First-principles data

Calculations on C₂K₂MgO₆ [R3̄m] with B3LYP yield a volume of 12.5 Å³ per atom.

Calculations on Be [P6₃/mmc] with r2SCAN meta-GGA yield a volume of 7.9 Å³ per atom. Experimentally, it has a volume of 8.11 Å³/atom (diffraction).

Calculations on thallium sulfide (Tl₂S) [R3] with HSE06 hybrid DFT (remark: it relaxed far from the starting structure) yield a volume of 34.2 Å³ per atom. When it is measured, the volume is 28.71 Å³/atom (diffraction).

With BEEF-vdW, we obtain for C14 Fe₂Sc a volume of 14.5 Å³ per atom. When Fe2Sc (Fd-3m) is measured, the volume is 14.53 Å³/atom (diffraction).

With DFT (PBE), we obtain for As₂GeMn [I4̄2d] a volume of 23.6 Å³ per atom.

With revTPSS, we obtain for gillespite I (BaFeO₁₀Si₄) a volume of 14.6 Å³ per atom. As measured, it has a volume of 14.19 Å³/atom (diffraction).

With r2SCAN+rVV10, we obtain for Ag7PbP3S12 [P21/c] a volume of 21.2 Å³ per atom. Experiment gives it a volume of 21.37 Å³/atom (293 K, diffraction).

Calculations on potassium gallium tin selenide (KGaSnSe₄) [I222] with r2SCAN+rVV10 yield a volume of 30.3 Å³ per atom.

With HSEsol, we obtain for potassium oxide (K₂O₂) [Cmce] a volume of 18.2 Å³ per atom. As measured, K2O2 (Cmce) has a volume of 19.10 Å³/atom (diffraction).

Calculations on C15 ZrV2 [Fd-3m] with r2SCAN meta-GGA yield a volume of 17.0 Å³ per atom. Experimentally, it has a volume of 17.09 Å³/atom (diffraction).

With revTPSS, we obtain for Os2Si3 [Pbcn] a volume of 13.8 Å³ per atom. In experiments on it, the volume is 13.74 Å³/atom (diffraction).

With HSE06+D3, we obtain for AlB2-type B₂Hf [P6/mmm] a volume of 9.6 Å³ per atom. In experiments on it, the volume is 9.90 Å³/atom (diffraction).